{"formula": "BeY₂CaO₅", "sg": "#14", "xc": "r2SCAN meta-GGA", "enthalpy of formation [eV/atom]": -3.43}
{"formula": "HgAg₂SiTe₃Se", "sg": "#8", "xc": "r2SCAN+rVV10", "enthalpy of formation [eV/atom]": -0.14}
{"formula": "CoFe₄V", "sg": "#123", "xc": "r2SCAN meta-GGA", "enthalpy of formation [eV/atom]": -0.13}
{"formula": "AgBaTeF", "sg": "#129", "xc": "r2SCAN meta-GGA", "enthalpy of formation [eV/atom]": -2.20}
{"formula": "BeCd₃S₄", "sg": "#121", "xc": "r2SCAN meta-GGA", "enthalpy of formation [eV/atom]": -0.88}
{"formula": "Au₂Ni₄Si₇", "sg": "#12", "xc": "r2SCAN meta-GGA", "enthalpy of formation [eV/atom]": -0.33}
{"formula": "YRh2Si2", "sg": "I4/mmm", "xc": "r2SCAN meta-GGA", "enthalpy of formation [eV/atom]": -1.19}
{"formula": "AlSiS", "sg": "Cmcm", "xc": "r2SCAN meta-GGA", "enthalpy of formation [eV/atom]": -0.58}
{"formula": "Cu3VO6", "sg": "Cmc21", "xc": "r2SCAN+U", "enthalpy of formation [eV/atom]": -1.23}
{"formula": "Te₃Se", "sg": "#12", "xc": "r2SCAN+rVV10", "enthalpy of formation [eV/atom]": 0.08}
{"formula": "Ir₂Y₂O₇", "sg": "#227", "xc": "r2SCAN meta-GGA", "enthalpy of formation [eV/atom]": -2.30}
{"formula": "SrMn2As2", "sg": "I4/mmm", "xc": "r2SCANh", "enthalpy of formation [eV/atom]": -0.97}
{"formula": "Cu₂Sr₂Li", "sg": "#65", "xc": "r2SCAN meta-GGA", "enthalpy of formation [eV/atom]": -0.02}
{"formula": "ZrNa₂Br₆", "sg": "#148", "xc": "r2SCAN+rVV10", "enthalpy of formation [eV/atom]": -1.69}
{"formula": "TiV2C2", "sg": "R-3m", "xc": "r2SCAN meta-GGA", "enthalpy of formation [eV/atom]": -0.74}
{"formula": "AlHg₂AgTe₄", "sg": "#121", "xc": "r2SCAN+rVV10", "enthalpy of formation [eV/atom]": -0.28}
{"formula": "Cu₂AgSbTe₄", "sg": "#121", "xc": "r2SCAN+rVV10", "enthalpy of formation [eV/atom]": -0.05}
{"formula": "SnAuCu", "sg": "#139", "xc": "r2SCAN meta-GGA", "enthalpy of formation [eV/atom]": -0.06}
{"formula": "SbO(PO4)", "sg": "C2/c", "xc": "r2SCAN meta-GGA", "enthalpy of formation [eV/atom]": -1.94}
{"formula": "FeC₆N₂H₆S₂Cl₂", "sg": "#15", "xc": "r2SCAN+rVV10", "enthalpy of formation [eV/atom]": -0.17}
{"formula": "sulvanite-type TaCu₃Te₄", "xc": "r2SCAN meta-GGA", "enthalpy of formation [eV/atom]": -0.33}
{"formula": "Mo₂Hf", "sg": "#194", "xc": "r2SCAN meta-GGA", "enthalpy of formation [eV/atom]": -0.16, "measured": "Mo2Hf (Fd-3m): formation enthalpy = -19.2 kJ/mol (powder, high-temperature direct synthesis calorimetry)"}
{"formula": "CdAg₂GeSe₄", "sg": "#82", "xc": "HSE06 hybrid DFT", "enthalpy of formation [eV/atom]": -0.42}
{"formula": "kesterite-type ZnAg₂GeS₄", "xc": "r2SCAN meta-GGA", "enthalpy of formation [eV/atom]": -0.49, "measured": "ZnAg2GeS4 (phase not stated): formation enthalpy = -449.2 kJ/mol (298.15 K, from equilibrium with GeS, GeS2 and ZnS, extrapolated from about 500 K, EMF of galvanic cells)"}
{"formula": "Fe3Co5", "sg": "Cmmm", "xc": "r2SCAN meta-GGA", "enthalpy of formation [eV/atom]": -0.15}
{"formula": "AlGaTe₃", "sg": "#9", "xc": "r2SCAN+rVV10", "enthalpy of formation [eV/atom]": -0.45}
{"formula": "CuPN2", "sg": "I-42d", "xc": "r2SCAN+rVV10", "enthalpy of formation [eV/atom]": -0.33}
{"formula": "GaCo₅Mn₆", "sg": "#65", "xc": "r2SCAN meta-GGA", "enthalpy of formation [eV/atom]": -0.19}
{"formula": "ZnAg₂SiTe₄", "sg": "#82", "xc": "HSE06+D3", "enthalpy of formation [eV/atom]": -0.20}
{"formula": "TaAu2", "sg": "P6/mmm", "xc": "r2SCAN meta-GGA", "enthalpy of formation [eV/atom]": -0.04}
{"formula": "Fe₂K₃Se₄", "sg": "#62", "xc": "r2SCAN+rVV10", "enthalpy of formation [eV/atom]": -1.02}
{"formula": "Si62BP", "sg": "P-43m", "case": "no spin", "xc": "r2SCAN meta-GGA", "enthalpy of formation [eV/atom]": 0.00}